Computed values

Calculations on trigonal AgYTe2 (No. 156) with HSE06 yield a net magnetization of 0.0 μB per atom.

Calculations on LuPuO4 (P4/mmm) with r2SCAN (remark: the magnetic order is undecided) yield a net magnetization of 0.5 μB per atom.

With r2SCAN, we obtain for cubic Li3Pt (No. 221) a net magnetization of 0.0 μB per atom.

With r2SCAN, we obtain for orthorhombic Pd2CuSn (No. 59) a net magnetization of 0.0 μB per atom.

Calculations on tetragonal RhAcN (No. 123) with r2SCAN yield a V/N of 20 Å^3/atom.

Calculations on monoclinic Na2CO3 with HSE06 yield a computed bandgap of 5.8 eV.

With a Pourbaix diagram (r²SCAN, with tabulated energies of ions and oxides), we obtain for marcasite LiO2 (pH: 7) an aqueous decomposition free energy ΔG_pbx at 1.23 V and pH 7 of 0.50 eV per atom, a mole fraction of constituent elements other than O and H leached or evolved as gas at 1.23 V, pH 7 of 100 % and a volume of oxygen-bearing solid decomposition products relative to the original volume at 1.23 V and pH 7 of 0.0.

Calculations on rhombohedral Lu2CS (No. 166) with HSE06 yield an enthalpy of formation of -1.4 eV per atom.

With PBE, we obtain for monoclinic AgAsS2 (No. 15) a computed smallest direct band-gap energy Eg,dir of 0.64 eV. As measured, AgAsS2 (phase not stated) has a smallest direct gap of 2.14 eV (293 K, photoconductivity spectral maximum).

Calculations on trigonal Ba3Ti3O8 (No. 164) with r2SCAN yield an enthalpy of formation of -3.2 eV per atom.

Calculations on tetragonal Li8MgGe (No. 85) with PBE yield a V/N of 18 Å^3/atom.

With r2SCAN, we obtain for NaLaMg4P4 (P2/c) a computed bandgap of 1.6 eV.

With r2SCAN, we obtain for tetragonal SrEuF4 (No. 123) a density of 5.37 g/cm³, a signed distance to the hull of all other phases (positive above) of 0 meV atom⁻¹ and an E_coh per atom of 5.41 eV per atom.

Calculations on 4H-ZnS (No. 186) with r2SCAN yield a density of 4.13 g/cm³, a signed distance to the hull of all other phases (positive above) of -598 meV atom⁻¹ and an E_coh per atom of 3.19 eV per atom. As measured, ZnS (wurtzite, P63mc) has a density of 4088 kg/m³ (298 K). As measured, ZnS (zincblende, F-43m) has a cohesive energy of 3.11 eV per atom.

Calculations on monoclinic BaFe2O4 (No. 15) with r2SCAN yield a maximum atomic magnetic moment μ_max of 3.46 μB, a μ0M of 0.00 T and an energetic preference for ferromagnetism over the lowest-lying alternative ordering of -459 meV per magnetic atom. In experiments on BaFe2O4 (Cmc21), the ordered moment is 4.58 μB (for Fe).

With r²SCAN+U, we obtain for monoclinic Rb2KVF6 (No. 14) (remark: the magnetic order is undecided) a net magnetization of 0.2 μB per atom.

With HSE06, we obtain for tetragonal Ba4PdF10 (No. 87) (no spin) an enthalpy of formation of -3.5 eV per atom.

With r²SCAN+U, we obtain for tetragonal Mn5H2F8 (No. 136) an enthalpy of formation of -2.3 eV per atom.

With r²SCAN+rVV10, we obtain for monoclinic Bi3InSe6 (No. 11) a net magnetization of 0.0 μB per atom.

Calculations on tetragonal RbLiMnTe2 (No. 119) with r²SCAN+rVV10 yield a V/N of 30 Å^3/atom.

Calculations on Fe2AsF3 (I-4m2) with r²SCAN+U yield a V/N of 18 Å^3/atom.

With PBE, we obtain for Zr4Ir7Ge6 (Im-3m) a density of 12.77 g/cm³, a signed distance to the hull of all other phases (positive above) of -43 meV atom⁻¹, an E_coh per atom of 6.56 eV per atom and a density of states at the Fermi level of 0.22 per eV per atom.

Calculations on orthorhombic K2AgVSe4 (No. 70) (no spin) with r²SCAN+rVV10 yield an enthalpy of formation of -1.0 eV per atom.

With r2SCAN, we obtain for trigonal Tl4PbO3 (No. 156) a density of 9.62 g/cm³ and a signed distance to the hull of all other phases (positive above) of 85 meV atom⁻¹.